| Formula | Symmetry | Case | lab value | Method | Result |
|---|---|---|---|---|---|
| LuAl3O6 | R3 | - | - | r2SCAN | formation energy from the elements -3.42 eV per atom |
| Cu2SSe | P-6m2 | - | - | PBEsol | electronic density of states near the Fermi level (within about 0.4 eV) 0.322 states/eV per atom |
| In₈PAs₇ | R3, #146 | uniaxial [11̄00] strain of -1.5% | - | PBE | unit-cell parameter a 10.53 Å; c-axis lattice parameter 13.11 Å; mass per unit volume 5.777 g/cc; nearest-neighbor distance averaged over all atoms 2.634 Å; smallest first-neighbour distance of arsenic 2.644 Å; largest As–ligand distance in the first coordination shell 2.740 Å |
| KLiNb2O6 | R32 | - | - | PBEsol | harmonic mean of the directional hole effective masses 1.965 m_0 |
| B₅AlN₆ | R3, #146 | - | - | MACE-MPA-0 (machine-learned potential) | V/N 6.6 Å3/atom |
| CdZn₃O₄ | P4̄3m, #215 | - | - | PBEsol | V/N 12.8 Å3/atom |
| HfSiO₄ | F4̄3m, #216 | - | HfSiO4 (I41/amd): volume = 10.73 Å³/atom (diffraction) | PBE | V/N 23.1 Å3/atom |
| Al₆N₅P | Cm, #8 | - | - | r2SCAN | unit-cell parameter a 11.90 Å; b-axis length 3.217 Å; c-axis lattice parameter 7.631 Å; mass per unit volume 3.091 g/cc; nearest-neighbor distance averaged over all atoms 1.926 Å; interaxial angle β in the conventional cell 104.7 deg |
| scheelite-type NaO₄I | I4₁/a, #88 | +1.5% (001) biaxial strain | - | LDA | calculated E_gap 1.77 eV |
| MgSn₂Cd₂S₅ | Imm2, #44 | -0.8% (010) biaxial strain | - | LDA | V/N 20.3 Å3/atom |
| InGaSb₂ | P3m1, #156 | - | Ga0.5In0.5Sb (alloy, F-43m): band gap = 0.34 eV | PBEsol0 | calculated E_gap 0.00 eV |
| CoAg₃ | Pmm2, #25 | uniaxial [100] strain of +3% | - | WC | electronic density of states near the Fermi level (within about 0.2 eV) 1.022 states/eV per atom; spin polarisation of the electronic states near the Fermi level -74.31 %; highest spin moment of any atom 1.684 μB |
| Li₆CdCl₈ | Fm3̄m, #225 | - | - | RPBE | Voigt–Reuss–Hill shear modulus 12.97 GPa; Young's modulus E in the Hill approximation 32.10 GPa; elastic tensor component C11 31.52 GPa; elastic tensor component C12 14.83 GPa; elastic tensor component C44 17.43 GPa |
| PbZn₃Se₂Te₂ | Cm, #8 | - | - | PBEsol | electron effective mass m* 0.18 m_0 |
| Ga₄SnSiO₁₀ | Amm2, #38 | - | - | PBEsol | V/N 11.0 Å3/atom |
| HfZrW₂Mo₂ | Imm2, #44 | - | - | PBEsol | V/N 17.9 Å3/atom |